SnSb2Te4 in No. 166 by HSEsol → calculated direct band gap 0.311 eV
A-type Y2O3, (0001) face, thickness t = 17.4 Å by LDA (VWN) → calculated direct band gap 4.133 eV; vs lab value: bulk Y2O3 (cubic, Ia-3): band gap 5.6 eV
RuGeS in No. 31, (100) face, thickness t = 7.4 Å by PBE0@PBE → calculated direct band gap 0.450 eV
AgCl, thin (110)-oriented layer, approximately 10 Å thick by HSE06 hybrid DFT → calculated direct band gap 2.488 eV
3R-WS2 in No. 160 by DFT (PBE) → calculated direct band gap 1.921 eV; vs lab value: smallest direct gap 2.06 eV (3R, 77 K, A exciton transition energy, exciton binding not added)
tetragonal HfO2, (100) face, thickness t = 5.3 Å by HSE06@PBE → calculated direct band gap 4.248 eV; vs lab value: bulk HfO2 (monoclinic, P21/c): smallest direct gap 5.61 eV (powder, 300 K, diffuse reflectance)
BiSbSe2Te in No. 160 by PBE+D3(BJ) → calculated direct band gap 0.354 eV; vs lab value: BiSbSe2Te (tetradymite solid solution, R-3m): band gap 0.3 eV (77 K, scanning tunneling spectroscopy)
In2GaAs3 in No. 119 by HSE06 hybrid DFT → calculated direct band gap 0.633 eV
Ga5PAs4 in No. 160, (11-20) face, thickness t = 4.0 Å by DFT-LDA → calculated direct band gap 1.779 eV; vs lab value: bulk Ga5PAs4 (alloy, F-43m): band gap 1.62 eV (300 K)
rock-salt CaO in Fm-3m, (110) surface, 6.8 Å film by HSE06@PBE → calculated direct band gap 3.660 eV; vs lab value: bulk CaO (NaCl structure, Fm-3m): smallest direct gap 6.88 eV (2 K, at X)
HgMg2SeTe2 in No. 44 by HSE06@PBE → calculated direct band gap 1.774 eV
GeSiCSn in No. 160, (11-20) face, thickness t = 3.7 Å by DFT (PBEsol) → calculated direct band gap 0.943 eV
zinc-blende SiGe, (110) face, d_slab = 3.9 Å, hydrogen termination by DFT (PBEsol) → calculated direct band gap 2.090 eV
In2Te5 in No. 87, (100) face, thickness t = 12.0 Å by HSE06 hybrid DFT → calculated direct band gap 1.772 eV
InBP2 in No. 160, (11-20) face, thickness t = 5.4 Å by DFT-LDA → calculated direct band gap 0.441 eV
BeGeAs2 in No. 160, (11-20) face, thickness t = 7.7 Å by DFT (PBEsol) → calculated direct band gap 0.666 eV
NaSb in No. 14, (001) face, thickness t = 11.0 Å by HSE06@PBE → calculated direct band gap 1.412 eV; vs lab value: bulk NaSb (P21/c): band gap 0.82 eV
zinc-blende InP, (110) face, thickness t = 8.3 Å by HSE06@PBE → calculated direct band gap 1.935 eV; vs lab value: bulk InP (sphalerite, F-43m): band gap 1.35 eV (at Γ)
WSeTe in P-3m1, sheet, 1 layer by HSE06@PBE → calculated direct band gap 2.016 eV
BiSb in R3m, (11-20) surface, 11.2 Å film by PBE0@PBE (remark: doubtful: the step to a band edge, which was taken from another method's bands, may not hold here) → calculated direct band gap 0.909 eV
InGa3Se4 in No. 11, two-dimensional (2D) nanosheet, 3 layers thick by r2SCAN+D3(BJ) → calculated direct band gap 1.589 eV
HfNF in No. 216, (110) face, thickness t = 16.3 Å by DFT (PBEsol) → calculated direct band gap 3.453 eV
Hf2SnS6 in No. 12, two-dimensional (2D) nanosheet, 2 layers thick by HSE06@PBE → calculated direct band gap 2.498 eV
In3GaP4 in No. 8, (010) face, thickness t = 10.2 Å by HSE06@PBE → calculated direct band gap 2.035 eV; vs lab value: In0.75Ga0.25P (P63mc): band gap 1.6 eV (nanostructure, 10 K, photoluminescence assigned to band-to-band emission)
lonsdaleite (C) in P63/mmc by GLLB-SC → calculated direct band gap 6.218 eV; vs lab value: C (diamond, Fd-3m): smallest direct gap 7.3 eV
rhombohedral Bi2Se3, two-dimensional (2D) nanosheet, 1L by DFT-LDA → calculated direct band gap 1.189 eV; vs lab value: Bi2Se3 (tetradymite-type, 6 quintuple layers, R-3m): optical gap 0.5 eV (few layers, film, 6 layers, optical absorption)
InGa4P5 in No. 8, (010) face, thickness t = 7.8 Å by r2SCAN meta-GGA → calculated direct band gap 1.773 eV
CdHgTe2 in P3m1, (11-20) surface, 9.2 Å film by B3LYP+D4 → calculated direct band gap 2.171 eV
HfSn2SSe5 in No. 8, two-dimensional (2D) nanosheet, 1L by rev-vdW-DF2 → calculated direct band gap 0.853 eV
Mg3H2Cl4 in No. 139, (100) face, thickness t = 7.3 Å by HSE06@PBE → calculated direct band gap 5.680 eV
Te5Se in No. 3, (100) face, thickness t = 11.6 Å by DFT (PBE) → calculated direct band gap 0.530 eV
In3TeSeS in No. 8 by r2SCAN+D4 → calculated direct band gap 0.795 eV